DFT results

HSE06 predicts that tetragonal YScSn in P4/nmm has a theoretical band gap of 0.00 eV.
r2SCAN+SOC predicts that YPd2Sn in Fm-3m (at 5 GPa) has a theoretical band gap of 0.00 eV. When YPd2Sn (D0_3 (BiF3 type), Fm-3m) at ambient pressure is measured, the band gap is 0 eV (a metal, no gap).
HSE06 gives monoclinic Na2CaHfTe4 in P2/m (pressurized to 6 GPa) a theoretical band gap of 0.55 eV.
DSH gives K3NaSe4O10 in Pm a theoretical band gap of 4.67 eV.
RS-DDH predicts that monoclinic AlGaSb2O8 in P2 has a theoretical band gap of 4.46 eV.
LDA predicts that Pt6SiGe3 in C2/m has a theoretical band gap of 0.00 eV.
HSE06 predicts that trigonal BaSrAg2Sb2 in P-3m1 has a theoretical band gap of 0.49 eV.
r2SCAN gives orthorhombic LaGeN2F in Cmcm (ε_[100] = -0.8%, uniaxial) a theoretical band gap of 1.90 eV.
PBEsol gives tetragonal Ga2MoWO8F2 in P-4m2 (ε_[100] = +1.6%, uniaxial) a theoretical band gap of 3.12 eV.
DD-r2SCANH gives tetragonal AuAlS2 in I-42d a theoretical band gap of 2.18 eV.
HSE06 predicts that CdAs2 in I4122 has a theoretical band gap of 0.97 eV. When CdAs2 (I4122) is measured, the band gap is 1.0 eV (298 K).
PBEsol+DMFT gives tetragonal Sc3FeRh2 in P4/mmm a theoretical band gap of 0.00 eV.
HSE06 gives W2TaAl in P42/mmc a theoretical band gap of 0.00 eV.
HSE06 gives CaCoOS in Cmc21 (+3% shear strain between [010] and [100]) a theoretical band gap of 3.23 eV.
HSE06 gives monoclinic Sr2PbGe3Sb3As in Cm a theoretical band gap of 0.33 eV.
M05 predicts that rhombohedral Na2TiTeO6 in R3 (ε_biax = -2.4% in the (0001) plane, all other strains zero) has a theoretical band gap of 5.73 eV.
HSE06 predicts that Heusler MnPd2In (-1.5% (001) biaxial strain) has a theoretical band gap of 0.00 eV.
DD-r2SCANH gives rhombohedral Ca4MgTe5 in R-3m a theoretical band gap of 2.81 eV.
HSE06 predicts that tetragonal Ba2MgSe2Cl2 in I4/mmm (lattice fixed to that of Ba2MgS2Cl2) has a theoretical band gap of 2.65 eV.
HISS predicts that trigonal Ti6In2O in P-3m1 has a theoretical band gap of 0.00 eV.
HSE06 gives Cu2SiS3 in Cmc21 (+0.75% biaxial strain in the (010) plane) a theoretical band gap of 2.38 eV. Measurements on unstrained Cu2SiS3 (phase not stated) find a band gap of 2.56 eV.
WC gives rhombohedral CsRb2AsF6 in R3 a theoretical band gap of 4.82 eV.
PBEsol predicts that tetragonal MgRuNi2C in P4/mmm has a theoretical band gap of 0.00 eV.
LAK gives trigonal YScAlN3 in P3m1 (ε_[0001] = +1%, uniaxial) a theoretical band gap of 0.98 eV.
HSE06 gives orthorhombic GeSi2 in Imma (ε_[010] = +1%, uniaxial) a theoretical band gap of 1.00 eV.
HSE06 predicts that monoclinic TaGaSeCl4 in C2 has a theoretical band gap of 2.60 eV.
r2SCAN+D3(BJ)-ATM predicts that hexagonal Al5C3N in P63mc (+1.5% (10-10) biaxial strain) has a theoretical band gap of 0.98 eV. When unstrained Al5C3N (alloy, P63/mmc) is measured, the band gap is 2.2 eV.
BEEF-vdW gives tetragonal MgAg2GeS4 in I-4 (lattice fixed to that of MgAg2SnS4) a theoretical band gap of 1.18 eV.
HISS gives Rh2Bi2SeS in P21 a theoretical band gap of 1.04 eV.
HSE06 predicts that LaCu2Au in P4/mmm has a theoretical band gap of 0.00 eV.
HSE06 gives tetragonal Mg4SSe2Te in P-4m2 (ε_[110] = -0.8%, uniaxial) a theoretical band gap of 2.81 eV.
HSE06 gives trigonal HfTi2GeC4 in P3m1 a theoretical band gap of 1.44 eV.